Simulation summary

Calculations on InAlK₂Sb₂ in No. 8 with DFT (PBEsol) yield a K_0 of 23 GPa. With HSE06 hybrid DFT, we obtain for ordered Ga₀.₂Al₀.₈P in No. 119 (remark: doubtful: the result may have an error that comes from the set-up or the analysis) a K_0 of 82 GPa. Calculations on ordered In₀.₅Ga₀.₅Se in No. 156 with rev-vdW-DF2 yield a K_0 of 27 GPa. Calculations on Pd₂AsTe₃ in No. 164 with r2SCAN meta-GGA yield a K_0 of 50 GPa. Calculations on AgTa in No. 123 with HSE12s yield a K_0 of 161 GPa. Calculations on IrSnSSe₃ in No. 6 with rVV10 yield a K_0 of 54 GPa. With HSE06 hybrid DFT, we obtain for AlTlF₆ in No. 148 a K_0 of 25 GPa. With DFT-LDA, we obtain for Zn₂HgS₂Se in No. 156 a K_0 of 72 GPa. With PET-OMat-S (machine-learned potential), we obtain for Cu₄V₃Ta in No. 25 a K_0 of 163 GPa. With CHGNet 0.3.0 (machine-learned potential), we obtain for Gd2Sn2O7 in C2/m a K_0 of 95 GPa. In the lab, Gd2Sn2O7 (Fd-3m) shows a bulk modulus of 193 GPa (polycrystal, ultrasonic resonance). Calculations on TiFe2In in P4/mmm with r2SCAN meta-GGA (remark: doubtful) yield a K_0 of 104 GPa. With DFT (PBEsol), we obtain for AlZnSbSe in No. 160 (at the lattice parameters of CdAlSbSe) (remark: doubtful: a control may not isolate what it is meant to, or may not be quite as described) a K_0 of 35 GPa. Calculations on B₇As₃Bi₄ in No. 160 with PET-OMAD-S (machine-learned potential) yield a K_0 of 97 GPa. Calculations on Al₄P₂AsSb in No. 156 with optPBE-vdW yield a K_0 of 66 GPa. Calculations on RhCo3Ni2Ga6 in I4/mmm (on the lattice of RhCo3Ni2Al6) with r2SCAN meta-GGA (remark: doubtful) yield a K_0 of 197 GPa. With SevenNet-0 (machine-learned potential), we obtain for Na3Mn2BiO6 in C2 a K_0 of 76 GPa.